{"formula": "gold scandium titanium oxide (AuScTi2O6)", "sg": "Pmm2", "xc": "DFT (PBEsol)", "density [g/cm³]": 6.074, "mean distance to the nearest neighbour [Å]": 1.916, "lattice constant a [Å]": 3.877, "lattice constant b [Å]": 8.095, "lattice constant c [Å]": 3.777, "mean distance from the Ti site to its 6 nearest neighbours [Å]": 1.986}
{"formula": "W2Mo2S5Se3", "sg": "Pm", "case": "+2.4% uniaxial strain along [100]", "xc": "PBE+D3(BJ)", "hole mass (harmonic mean over directions) [m_e]": 0.746, "energy relative to the unstrained cell [meV/atom]": 6.394, "uniaxial stress, positive in tension [GPa]": 4.673}
{"formula": "Cs2LiAsI6", "sg": "P4/mmm", "case": "+2% biaxial strain in the (001) plane", "xc": "DFT (PBE)", "theoretical band gap [eV]": 0.00}
{"formula": "palladium cadmium arsenide (Pd5CdAs)", "sg": "P4/mmm", "case": "-0.75% uniaxial strain along [001]", "xc": "DFT (PBE)", "theoretical band gap [eV]": 0.00}
{"formula": "Ti3SeS2", "sg": "Cm", "case": "+1.6% uniaxial strain along [100], other dimensions held", "xc": "DFT (PBEsol)", "mean distance to the nearest neighbour [Å]": 2.460, "shortest distance from S to its first shell of neighbours [Å]": 2.423, "longest distance from S to its first shell of neighbours [Å]": 2.543}
{"formula": "tellurium", "sg": "C2/m", "experimental value": "Te (P3121): volume 33.94 Å³/atom (diffraction)", "xc": "r2SCAN meta-GGA", "volume [Å³/atom]": 32.7}
{"formula": "intermetallic Cd5Sn", "sg": "R32", "xc": "DFT (PBE)", "density [g/cm³]": 7.799, "mean distance to the nearest neighbour [Å]": 3.136, "lattice constant a [Å]": 5.465, "lattice constant c [Å]": 16.82, "mean distance from the Cd site to its 12 nearest neighbours [Å]": 3.248}
{"formula": "ScGaO3", "sg": "Pm-3m", "xc": "SevenNet-0 (machine-learned potential)", "elastic constant C11 [GPa]": 227.9, "elastic constant C12 [GPa]": 63.39, "elastic constant C44 [GPa]": -3.74}